Simulation summary

r2SCAN run on MgCdGeSe4 (I-4) finished: ε(0) = 9.0
r2SCAN+rVV10 run on bismuth pentafluoride (BiF5) (I4/m) finished: ε(0) = 7.2
r2SCAN+rVV10 run on β-gallium oxyhydroxide finished: ε(0) = 11.7
r2SCAN run on Rb3TeO3F3 (R3) finished: ε(0) = 7.0
r2SCAN run on BaAg2O4 (I4_1/a) finished: ε(0) = 11.3
r2SCAN run on Pb(N3)Br (Pnma) finished: ε(0) = 39.0
r2SCAN run on silver niobate (AgNbO3) (R3c) finished: ε(0) = 48.4 [experimental value: AgNbO3 (Pbcm): static permittivity 120 (powder, dielectric measurement at 1 MHz)]
r2SCAN run on CaZn2As2 (P-3m1) finished: ε(0) = 18.9
PBEsol run on ErSc3O6 (Cc) finished: ε(0) = 16.3
r2SCAN run on post-perovskite CaPtO3 finished: ε(0) = 12.3
r2SCAN+rVV10 run on zinc chloride (ZnCl2) (R3) finished: ε(0) = 4.4
r2SCAN run on geikielite (magnesium titanate) (R-3) finished: ε(0) = 17.9 [experimental value: static permittivity 17 (ceramic, at 1 MHz)]
r2SCAN+rVV10 run on TlLaTe2 (R-3m) finished: ε(0) = 18.7
r2SCAN run on ThPtGe (F-43m) finished: ε(0) = 26.1
r2SCAN run on orthorhombic BaCu2Se2 finished: ε(0) = 16.8
r2SCAN+rVV10 run on NaZnP (P6_3/mmc) finished: ε(0) = 13.4